Calculated properties

[HSE06] CaIrRuGe2 [I-4m2], on the lattice of CaCoRuGe2: computed E_gap = 0.00 eV
[LDA] YAlI4 [C2/m]: computed E_gap = 0.43 eV
[PBEsol] Nb1 Sn1 Ti2 [P4/mmm, No. 123]: ΘD (elastic) = 369.1 K
[r²SCAN+rVV10] NbGe2 [Fddd]: density of states within about 0.2 eV of the Fermi energy = 0.346 states/eV per atom
[r2SCAN] Se7 Y4 Zn1 [Cm, No. 8]: volume = 24.8 Å^3/atom
[PBEsol] In1 La2 [Cmcm, No. 63]: E_f = -0.34 eV/atom
[PBEsol] Ta4 Ti3 [P6/mmm, No. 191]: B0 = 160 GPa
[r2SCAN] GeSi2 [I41/amd], +0.8% biaxial strain in the (001) plane: volume = 21.1 Å^3/atom
[r²SCAN+D3(BJ)] Mo1 S5 Se3 V3 [P3m1, No. 156]: E_f = -0.99 eV/atom
[PBEsol] Pb9 Se1 Te2 [C2/m, No. 12] (remark: doubtful: it relaxed to a cell whose proportions differ from the given one's by over 8%): E_f = -0.05 eV/atom
[PBEsol+SOC] Al1 C1 Nb1 Ti1 [P-6m2, No. 187]: density of states within about 0.2 eV of the Fermi energy = 0.352 states/eV per atom
[TM] La4 O1 [Pm-3m, No. 221], -1.6% isotropic strain within the (110) plane: volume = 26.9 Å^3/atom
[MACE-MPA-0 (machine-learned potential)] CuAu-ordered CuInS2 [P-4m2], +1% biaxial strain in the (100) plane: strain energy per atom = 1.484 meV per atom, mean in-plane stress (negative in compression) = 1.079 GPa
[PBEsol] tetragonal strontium dicarbide, -3% isotropic strain within the (001) plane: volume = 17.4 Å^3/atom [experiment: unstrained SrC2 (I4/mmm): volume 19.09 Å³/atom (diffraction)]
[LDA] AlGa3Se6 [Cm]: direction-averaged hole mass mh (harmonic mean) = 0.398 m_e, alloy formation enthalpy from the I41md parent compounds Ga2Se3 and Al2Se3 = 1.066 meV per atom
[PBEsol] La1 P1 Rh1 [I41md, No. 109], ε = -2.4% along [110], all other strain components zero: density of states within about 0.2 eV of the Fermi energy = 0.534 states/eV per atom, strain energy per atom = 6.746 meV per atom, uniaxial tensile stress (negative in compression) = -4.711 GPa